Computed values

- Cs2Li2NbTe4 [C222]: HSE06 magnitude of the largest Nb magnetic moment within atomic spheres 0.69 Bohr magnetons
- HfMoO4 [C2/m]: HSE06 magnitude of the largest Mo magnetic moment within atomic spheres 1.13 Bohr magnetons
- Cu2FeBr6 [C2/c]: HSE06 magnitude of the largest Fe magnetic moment within atomic spheres 3.92 Bohr magnetons, magnitude of the largest Cu magnetic moment within atomic spheres 0.47 Bohr magnetons, magnitude of the largest Br magnetic moment within atomic spheres 0.14 Bohr magnetons
- CuWO4 [P-1]: HSE06 magnitude of the largest Cu magnetic moment within atomic spheres 0.76 Bohr magnetons; vs observed: CuWO4 (triclinic cuproscheelite, P-1): ordered moment = 0.67 μB (for Cu)
- RbBiCuBr6 [P1]: HSE06 magnitude of the largest Cu magnetic moment within atomic spheres 0.59 Bohr magnetons
- MnAlF5 [Immm]: HSE06 magnitude of the largest Mn magnetic moment within atomic spheres 4.19 Bohr magnetons; vs observed: MnAlF5 (phase not stated): ordered moment = 4.05 μB (for Mn, 1.2 K)
- Cs2KPa3S8 [Cm]: HSE06 magnitude of the largest Pa magnetic moment within atomic spheres 0.91 Bohr magnetons
- Ag3Cr(PO4)2 [C2/m]: HSE06 magnitude of the largest Cr magnetic moment within atomic spheres 2.46 Bohr magnetons